| crystal | space group | case | method | remark | computed band gap [eV] | experimental value |
|---|---|---|---|---|---|---|
| BaZnP2O7 (barium zinc diphosphate) | No. 2 | - | r2SCAN0 | - | 7.76 | - |
| CsBi4Te6 | C2/m | on the r2SCAN+rVV10 structure | GLLB-SC | - | 0.79 | band gap 0.08 eV (approximate) |
| Cs3Bi2I6Cl3 | No. 164 | on the r2SCAN+rVV10 structure | LC-ωPBE | - | 6.89 | optical gap 2.07 eV |
| SbSBr | Pnma | - | r2SCAN0 | - | 3.35 | band gap 2.2 eV (single crystal, photoconductivity spectrum) |
| orthorhombic strontium metaplumbate | - | on the r2SCAN structure | evGW0 | - | 1.66 | band gap 1.76 eV (optical) |
| TbFeO3 | Pnma | - | HSE06+D3 | 4f levels left out | 3.62 | - |
| BaLa2In2Se7 | Pbam | on the r2SCAN+rVV10 structure | r2SCANh | - | 1.68 | - |
| β-gallium sesquioxide | No. 12 | on the r2SCAN structure | TASK | - | 4.08 | band gap 4.98 eV |